DFT results

## NaSrLaZn3O6 in P212121, no. 19
r²SCAN results
maximum directional lattice thermal conductivity at 300 K from the Boltzmann transport equation with r2SCAN: 2.51 W/m-K

## ZrV3O8 in Pc, no. 7
r2SCAN+U results
net magnetization: 0.25 Bohr magnetons per atom

## La5Ge3N in P63/mcm, no. 193, temperature: 300, bands: hse06, doping: 20
Boltzmann transport in two models of scattering (r2SCAN's bands fitted to HSE06's, with spin-orbit coupling) results
two-signed Seebeck coefficient S (T = 300 K): 0.0 μV/K

## ScGeSe in P4/nmm, no. 129, spin-orbit: if heavy
r²SCAN results
electrical resistivity of a square nanowire 8 nm wide at 300 K (r2SCAN, with any SOC correction): 32.1 micro-ohm cm

## BaMgBiH in P4/nmm, no. 129, wavelength: 980, thickness: 1000, diameter: 20, bias: 1, gap: HSE06, bands: hse06
AMSET (on HSE06's bands) results
electron drift mobility in the photodiode: 52.2 cm²/Vs
photodiode hole mobility μh: 68.0 cm²/Vs

## Sc5N4H in I4/m, no. 87
r²SCAN results
theoretical band gap: 0.00 eV

## CsK6GaAs2 in C2/m
r²SCAN results
formation enthalpy: -0.35 eV per atom

## ZnAl3ZrN5 in R3m
r²SCAN results
high-frequency dielectric constant ε∞ (r2SCAN): 5.72

## CuHg2AlTe4 in I-42m, no. 121
HSE results
theoretical band gap: 0.93 eV

## GaGeSe in P63mc, no. 186
r2SCAN+rVV10 results
G-modulus: 24 GPa
Young modulus: 59 GPa

## B6TeO12 in R-3, (2-1-13) surface
r²SCAN results
E_surf: 0.77 J m⁻²

## Cs2TiMo3O12 in C2, no. 5
r²SCAN results
cell volume per atom: 19.9 Å³ per atom

## lutetium oxyhydride (LuHO) in F-43m, no. 216
r²SCAN results
high-frequency dielectric constant ε∞ (r2SCAN): 4.60

## 2H-tungsten disulfide in P63/mmc, no. 194
HSE06 with spin-orbit coupling where it matters, at 300 K results
electron density-of-states effective mass (HSE06): 1.73 mₑ

## LaSc3Te6 in C2/m, temperature: 900, bands: hse06, carriers: electrons, doping: 19
r2SCAN's bands fitted to HSE06's (with spin-orbit coupling) results
E_CBM − E_VBM of the bands used (HSE06+SOC): 0.71 eV

## Hg4ZnBr10 in R-3m
r2SCAN+rVV10 results
ρ_calc: 6.47 g/cm^3
energy above the lowest-energy combination of other phases: 37 meV/atom
cohesive energy per atom: 1.90 eV per atom

## Nd4NiSi3O13 in P63
HSE results
remark: 4f levels left out
theoretical band gap: 4.96 eV

## CuGeP2 in Pmc21, no. 26
r²SCAN results
net magnetization: 0.00 Bohr magnetons per atom

## SrLa2Nb2WO12 in I41/a, no. 88
r²SCAN results
G-modulus: 34 GPa
Young modulus: 93 GPa

## Li2YScGe2 in P-4m2, no. 115
HSE results
theoretical band gap: 0.00 eV

## KZnInSbAs(010) slab in Pnma, no. 62
r2SCAN+rVV10 results
VBM depth below vacuum: 4.22 eV

## Na2ZnSiSe4 in I-42m, window: 150 450
HSE results
dominant Raman peak position (HSE06, 150–450 cm⁻¹ window): 223 cm-1
HSE06 Raman efficiency of the most intense line between 150 and 450 cm⁻¹: 1321.5 10⁻⁹ per cm and steradian
sum of HSE06 scattering efficiencies of all Raman peaks from 150 to 450 cm⁻¹ excluding longitudinal optical phonons: 2174.0 10⁻⁹ per cm and steradian
area of the most intense Raman band in the 150–450 cm⁻¹ range as a percentage of the full-spectrum area (HSE06): 51 %
highest zone-centre vibrational wavenumber from HSE06, excluding the LO shift: 427 cm-1

## Sb4Se5S in P21, (101) surface
r2SCAN+rVV10 results
E_surf: 0.36 J m⁻²

## rocksalt scandium monosulfide in Fm-3m, no. 225
phonons alone in r2SCAN, at 300 K results
conduction-electron mean free path at 300 K calculated with r2SCAN plus any correction for spin-orbit interaction: 2.8 nm
electron-phonon resistivity ρe-ph at T = 300 K: 31.75 micro-ohm cm
lab value: resistivity 20 μΩ cm (300 K)